Simulation summary

Formula & Space group & System & Theory & Remark & Result & experiment \\
\hline
AlTa$_4$Ge & I422, no. 97 & - & PET-MAD-S 1.6 (machine-learned potential) & - & second-order elastic constant C$_{44}$ 107.8 GPa; Hill-averaged Poisson ratio 0.265; longitudinal sound velocity v$_l$ (polycrystalline) 4.715 km/s; v$_t$ (polycrystal) 2.664 km/s; Debye characteristic temperature from elastic data 344.6 K & - \\
ZnIr$_2$Zr & P4/mmm, no. 123 & -0.75% biaxial strain in the (110) plane & DFT-PBEsol & - & density of electronic states g(E) within roughly 0.2 eV on either side of the Fermi level 0.220 states/eV per atom; average Fermi velocity 5.736 10⁵ m/s; strain energy 2.357 meV/atom; mean in-plane stress σ$_∥$ (positive = tensile) -3.221 GPa & - \\
Zn$_4$AsPN$_6$ & Cm, no. 8 & -1% biaxial strain in the (010) plane & DFT-PBEsol & - & lowest ω$_{opt}$(Γ) (< 0 if imaginary) 124.3 cm-1; average high-frequency dielectric constant 5.827; zero-frequency electronic refractive index (directional average) 2.414 & - \\
In$_2$Ba$_2$O$_5$ & P4/mmm, no. 123 & - & DFT-PBEsol & doubtful & total (electronic + ionic) dielectric constant 63.5 & - \\
PbSrBa$_2$S$_4$ & P2/m, no. 10 & on the lattice of Ba2SrPbSe4 & AM05 & - & computed E$_g$ 2.37 eV & - \\
Pd$_2$Co$_3$Fe & P2/m, no. 10 & - & mTASK & - & density of electronic states g(E) within roughly 0.2 eV on either side of the Fermi level 0.613 states/eV per atom; DOS spin polarization near E$_F$ -66.62 %; largest on-site spin moment 3.115 Bohr magnetons & - \\
Ga$_2$Y$_2$ScN$_5$ & R3m, no. 160 & - & DFT-r2SCAN & - & ΔE$_f$ -1.15 eV atom⁻¹ & - \\
Ga$_2$In$_2$N$_3$As & P3m1, no. 156 & - & DFT-PBEsol & without LO-TO splitting & highest phonon wavenumber at q = 0 (without LO–TO splitting) 616 cm-1 & - \\
RuLiO$_3$ & P2$_1$/m, no. 11 & - & PBEsol+DMFT & - & computed E$_g$ 0.00 eV & - \\
GaHg$_2$Ca$_3$ & P4/mmm, no. 123 & - & DFT-r2SCAN & - & computed E$_g$ 0.00 eV & - \\
PtTiGe & P$\bar{6}$2m, no. 189 & - & PET-MAD-S 1.6 (machine-learned potential) & - & lowest ω$_{opt}$(Γ) (< 0 if imaginary) 22.08 cm-1 & - \\
B2 ZnLu & Pm$\bar{3}$m, no. 221 & - & HISS & - & density of electronic states g(E) within roughly 0.4 eV on either side of the Fermi level 0.489 states/eV per atom; maximum phonon frequency at Γ (simulation cell) 146.2 cm-1 & - \\
NiCo$_2$Ta & P4/mmm, no. 123 & - & PET-OMat-S (machine-learned potential) & - & Hill-averaged shear modulus G$_H$ 115.5 GPa; aggregate Young's modulus Y (VRH) 295.1 GPa; second-order elastic constant C$_{11}$ 326.7 GPa; second-order elastic constant C$_{12}$ 151.8 GPa; second-order elastic constant C$_{13}$ 177.4 GPa; second-order elastic constant C$_{33}$ 325.6 GPa & - \\
YMg$_2$Sr & Fm$\bar{3}$m, no. 225 & - & DFT-r2SCAN & - & cell volume per atom 31.8 A^3/atom & - \\
HfO2 & P42/nmc & -1.2% biaxial strain in the (100) plane & HISS & - & cell volume per atom 10.8 A^3/atom & unstrained HfO2 (P21/c): volume 11.53 Å³/atom (diffraction) \\
Cs3ClI2 & P-3m1 & - & DFT-HSE06 & - & unit-cell parameter a 5.318 Å; lattice constant c 13.17 Å; crystal density 3.542 g/cc; average nearest-neighbor distance 3.734 Å & - \\
CaAgCdSi2 & I-4m2 & - & mBEEF & - & cell volume per atom 20.1 A^3/atom & - \\
ordered AlSb$_{0.5}$As$_{0.5}$ & P4/mmm, no. 123 & - & DFT-HSE06 & - & compression modulus 77 GPa & - \\
NiIr$_2$Si$_6$ & P$\bar{3}$m1, no. 164 & - & DFT-HSE06 & - & computed E$_g$ 0.00 eV & - \\
InLaSe$_2$ & Pmn2$_1$, no. 31 & - & DFT-PBEsol & - & ΔE$_f$ -1.36 eV atom⁻¹ & - \\
AlIn$_3$AsP$_3$ & Pmm2, no. 25 & - & rev-vdW-DF2 & - & computed lowest direct bandgap 0.622 eV & - \\
HfCl$_2$IBr & Pc, no. 7 & - & HSEsol & doubtful: it includes the strain energy of another functional's geometry & mixing energy relative to HfCl$_2$Br$_2$ and HfCl$_2$I$_2$ in the P2/c structure 1.485 meV/atom & - \\
Mo$_3$NbCN & Imm2, no. 44 & - & SevenNet-0 (machine-learned potential) & - & lowest ω$_{opt}$(Γ) (< 0 if imaginary) 97.71 cm-1 & - \\
PbSnCd$_2$As$_4$ & I$\bar{4}$2m, no. 121 & - & BEEF-vdW & - & density of electronic states g(E) within roughly 0.2 eV on either side of the Fermi level 0.171 states/eV per atom & - \\
Cu$_2$Pt$_3$ & R$\bar{3}$m, no. 166 & at 4 GPa & PET-OMat-S (machine-learned potential) & without LO-TO splitting & highest phonon wavenumber at q = 0 (without LO–TO splitting) 244 cm-1 & - \\
Sn$_7$STe$_6$ & R$\bar{3}$m, no. 166 & - & DFT-r2SCAN & without LO-TO splitting & highest phonon wavenumber at q = 0 (without LO–TO splitting) 183 cm-1 & - \\
TaKF$_6$ & Fm$\bar{3}$m, no. 225 & on the lattice of TlTaF6 & DFT-PBEsol & - & average high-frequency dielectric constant 1.673; zero-frequency electronic refractive index (directional average) 1.293; birefringence Δn (n$_e$ − n$_o$) 0.000 & - \\
InY$_2$ & P6$_3$/mmc, no. 194 & +1.2% uniaxial strain along [1-100] & DFT-PBEsol & - & lowest ω$_{opt}$(Γ) (< 0 if imaginary) 64.00 cm-1 & - \\
Ir2Te & P63/mmc & - & MACE-MPA-0 (machine-learned potential) & doubtful: it relaxed to a cell whose proportions differ from the given one's by over 8%; without LO-TO splitting & highest phonon wavenumber at q = 0 (without LO–TO splitting) 131 cm-1 & - \\
PtTa & P4/nmm, no. 129 & - & PET-OMAD-S (machine-learned potential) & - & Hill-averaged shear modulus G$_H$ 78.93 GPa; aggregate Young's modulus Y (VRH) 213.6 GPa; second-order elastic constant C$_{11}$ 302.4 GPa; second-order elastic constant C$_{12}$ 272.2 GPa; second-order elastic constant C$_{13}$ 166.4 GPa; second-order elastic constant C$_{33}$ 365.8 GPa & - \\
InAlGa2S6 & Cm & - & DFT-r2SCAN & without LO-TO splitting & highest phonon wavenumber at q = 0 (without LO–TO splitting) 398 cm-1 & - \\
NiK$_2$F$_2$Br$_2$ & C2/m, no. 12 & - & PBEsol+U & doubtful & CBM effective mass 2.38 mₑ & - \\